HSE06 gives ZnSm2BaO5 [Pnma] a mean atomic volume of 14.6 Å³/atom. Measurements on it find a volume of 14.64 Å³/atom (diffraction). r2SCAN predicts that CdBaGe [P-6m2] has a mean atomic volume of 30.8 Å³/atom. As measured, CdBaGe (P63/mmc) has a volume of 29.99 Å³/atom (diffraction). r2SCAN gives TiReP [Ima2] a mean atomic volume of 13.9 Å³/atom. r2SCAN+rVV10 gives GaScRb2Cl6 [I4/m] a mean atomic volume of 28.9 Å³/atom. r2SCANh predicts that NaBaNbS4 [I-4] has a mean atomic volume of 28.4 Å³/atom. r2SCAN+U predicts that VLi5F8 [Cmmm] has a mean atomic volume of 9.9 Å³/atom. r2SCAN predicts that BaRa2TeO6 [C2/m] has a mean atomic volume of 17.6 Å³/atom. r2SCAN predicts that Ba2H5P3O10 [P1] has a mean atomic volume of 13.8 Å³/atom. PBE+U gives Cr3Rb2O6 [P-31m] a mean atomic volume of 14.1 Å³/atom. PBE predicts that CuY2KS4 [Cmcm] has a mean atomic volume of 23.0 Å³/atom. Measurements on it find a volume of 22.50 Å³/atom (diffraction). r2SCAN+U gives Mn2NaF6 [P1] a mean atomic volume of 13.4 Å³/atom. r2SCAN+rVV10 gives RaSiO2S [P212121] a mean atomic volume of 21.3 Å³/atom.